orthorhombic CaPtPb2O6 [#65], ε_[100] = +4.5%, uniaxial by LDA (remark: doubtful: the average over energy may be far from the value at the Fermi level itself, and can even change the other way) -> density of states within about 0.2 eV of the Fermi level 0.284 states/eV per atom
trigonal Zr3Se4Te2 [#164] by r2SCAN-L -> density of states within about 0.2 eV of the Fermi level 0.156 states/eV per atom
tetragonal ScGa4N5 [#119] by PBEsol (remark: without LO-TO splitting) -> highest zone-center phonon frequency 713 cm⁻¹
orthorhombic Y4HfZrP6 [#65] by PET-OMat-S (machine-learned potential) -> formation energy -1.52 eV per atom
BeZn2CdSeTe3 [Pm] by PBEsol+D3 -> volume 25.6 Å³ per atom
rhombohedral Rb4HgP2 [#166] by GAM -> mean electron effective mass 0.27 electron masses
orthorhombic RbKAu2SeS [#38], +1% (001) biaxial strain, out-of-plane dimension fixed by PBEsol -> calculated smallest direct gap 2.026 eV
tetragonal CdHgS2 [#115], 2/2 superlattice by r2SCAN -> mean lattice thermal conductivity at 300 K 1.132 W/(m K), lattice thermal conductivity across the c axis at 300 K 1.274 W/(m K), lattice thermal conductivity along the c axis at 300 K 0.849 W/(m K), mean lattice thermal conductivity at 300 K with a single isotope of each element 1.141 W/(m K)
Hf2ZrRh [P4/mmm] by HSE06 (remark: doubtful) -> mean Fermi velocity 3.819 10⁵ m/s
AlB2-type HfB2 [#191], ε_[1-100] = +2%, uniaxial by SOGGA -> lowest optical phonon at the zone centre (negative if imaginary) 446.3 cm⁻¹
Ag3PdNi [P2/m] by SevenNet-0 (machine-learned potential) -> volume 15.9 Å³ per atom
tetragonal Hg2SnGeAs4 [#121] by PBEsol -> formation energy 0.05 eV per atom
H5NBr2 [Imm2] by PET-OMAD-S+D3(BJ) (machine-learned potential) -> volume 15.0 Å³ per atom
tetragonal Ga2AlN3 [#119] by HSE06 -> calculated band gap 3.76 eV [experiment: Ga2AlN3 (alloy, P63mc): band gap = 4.09 eV (film, photoluminescence peak)]
tetragonal Hf3Cu [#123] by LDA (remark: without LO-TO splitting) -> highest zone-center phonon frequency 167 cm⁻¹
α-quartz SiO2 [#154], ε_[0001] = +0.5%, uniaxial by non-SCC DFTB (tight binding) -> volume 12.4 Å³ per atom [experiment: unstrained SiO2 (P3121): volume = 12.62 Å³/atom (diffraction)]
trigonal Ag2HfP2 [#164] by LDA -> formation energy -0.42 eV per atom
trigonal Ti3Ta2NbC6 [#164] by r2SCAN -> density of states within about 0.4 eV of the Fermi level 0.285 states/eV per atom
Sn3O4 [P21/c], +2% uniaxial strain along [001] by LDA -> lowest optical phonon at the zone centre (negative if imaginary) 80.21 cm⁻¹
Mg2CoCu3 [R-3m] by PBEsol -> volume 13.5 Å³ per atom
orthorhombic WPt [#38] by r2SCAN -> density of states within about 0.2 eV of the Fermi level 0.532 states/eV per atom
cubic ScTiMo4 [#216], in the unit cell of ScHfMo4 by r2SCAN -> resistivity at 300 K 20.5 μΩ cm
tetragonal InAl2P2As [#119], -1.5% isotropic strain within the (110) plane by LDA -> calculated smallest direct gap 1.595 eV
AlIrZn2 [I-4m2] by r2SCAN+SOC -> density of states within about 0.2 eV of the Fermi level 0.287 states/eV per atom, mean Fermi velocity 6.156 10⁵ m/s
rhombohedral In4SiGe3O14 [#166] by PBEsol -> volume 10.3 Å³ per atom
RhPt3 [Pmmm] by PET-MAD-S 1.6 (machine-learned potential) -> volume 15.0 Å³ per atom
TaTiVCu [Ama2] by SevenNet-0 (machine-learned potential) -> shear modulus (Hill average) 41.53 GPa, Young's modulus (Hill average) 114.9 GPa, highest zone-centre vibration of the computed cell 303.9 cm⁻¹, energy of mixing from Ti2VCu and Ta2VCu in the P42/mmc structure -13.72 meV/atom, Poisson's ratio (Hill average) 0.383, longitudinal speed of sound in a polycrystal 4.840 km/s
tetragonal HfZrAg2 [#99] by PBEsol -> resistivity at 300 K 14.7 μΩ cm
orthorhombic Ti2GaGe3 [#38] by PET-OMAD-S (machine-learned potential) -> bulk modulus 113 GPa
tetragonal IrPd2Zn [#139] by HSE06 -> density of states within about 0.2 eV of the Fermi level 0.719 states/eV per atom, mean Fermi velocity 3.036 10⁵ m/s
tetragonal Y2LaNi [#99] by vdW-DF-cx -> density of states within about 0.2 eV of the Fermi level 1.473 states/eV per atom, mean Fermi velocity 2.560 10⁵ m/s
triclinic Ca2Bi2O7 [#2] by HSE06 -> calculated band gap 2.40 eV